When Hf5Al3N (P63/mcm) is calculated with r2SCAN, the net spin moment is 0.00 μB per atom.

When HfVIr (Cmcm) is calculated with r2SCAN, the calculated E$_{gap}$ is 0.00 eV.

We ran HSE06 on orthorhombic calcium metastannate and found that its calculated lowest direct bandgap is 4.28 eV.

When KAlSb$_4$ (potassium aluminum antimonide) (Pnma) is calculated with perturbation theory (r²SCAN), the ε$_∞$ used in AMSET is 11.2.

We ran Meep, on r²SCAN on intermetallic UIr$_3$ (Pm$\bar{3}$m) and found that its extinction ratio of the wire-grid polariser at a wavelength of 193 nm is 21.7 dB and its WGP transmission T (λ = 193 nm) is 45 %.

We ran r2SCAN on hafnium dioxide (P4$_2$/nmc) and found that its maximum zone-center phonon frequency without the nonanalytic correction is 676 cm^-1, its frequency of the most intense Raman mode in the 120–400 cm⁻¹ range is 313 cm^-1, its dS/dΩ of the strongest Raman line within 120–400 cm⁻¹ is 222.0 10⁻⁹ per cm and steradian, its area of the dominant Raman band in the 120–400 cm⁻¹ window normalised to the whole-spectrum area is 55 % and its Raman efficiency summed over all non-longitudinal modes between 120 and 400 cm⁻¹ is 259.5 10⁻⁹ per cm and steradian. Measurements on HfO2 (P21/c) find a highest zone-centre phonon of 773 cm⁻¹ (Raman scattering).

When AgZn2InS4 (I-42m) is calculated with TASK, the calculated E$_g$^dir − E$_g$ (TASK) is 0.00 eV.

When a (011)-oriented surface of MnP-type palladium monogermanide (Pnma) is calculated with PBEsol, the workfunction is 4.62 eV.

When SrHgSn (P63mc) is calculated with r2SCAN, the hyperbolic bandwidth is 0.00 eV, the CIELAB chroma is 5, the L* is 85, the redness (a*) is -2, the b* component in CIE L*a*b* color space is 5 and the minimum plasma energy over polarizations is 1.16 eV.

When Zr$_3$ON (C2/m) is calculated with r2SCAN, the r2SCAN resistivity of a square wire of width 8 nm at 300 K is 77.1 μΩ-cm.

We ran r²SCAN+rVV10 on anorpiment (diarsenic trisulfide) and found that its mean atomic volume is 24.7 Å3/atom. Experiment gives As2S3 (P-1) a volume of 24.42 Å³/atom (diffraction).

When InSbS$_4$ (P2/m) is calculated with HSE06, the calculated lowest direct bandgap is 1.48 eV.

We ran r2SCAN on a (211)-oriented surface of zirconium monogermanide (Pm$\bar{3}$m) and found that its surface energy γ is 0.32 J/m².

We ran HSE06, of the electrons alone, at long wavelengths on perovskite GaLuO$_3$ and found that its birefringence is 0.028 and its refraction index is 2.002.

When Ag$_2$BaSiSe$_4$ (I222) is calculated with r2SCAN, the E$_{form}$ is -0.93 eV per atom.

When trigonal NiO6TeTi (P-31c) is calculated with r²SCAN+U (remark: without scattering by spins), the a-axis lattice thermal conductivity κ$_{lat}$ at 300 K (r2SCAN+U, phonon BTE) is 8.13 W/(m K), the lattice contribution to the thermal conductivity along b at 300 K (Peierls–Boltzmann equation, r2SCAN with a Hubbard U correction) is 8.13 W/(m K), the r²SCAN+U Boltzmann transport lattice thermal conductivity κ$_{lat}$ along [001] at 300 K is 6.69 W/(m K), the phonon thermal conductivity κ$_{ph}$ in the direction where it is highest, from the Boltzmann equation with r2SCAN+U at 300 K is 8.13 W/(m K) and the average lattice thermal conductivity of the isotopically pure crystal at 300 K (BTE, r2SCAN+U) is 7.76 W/(m K).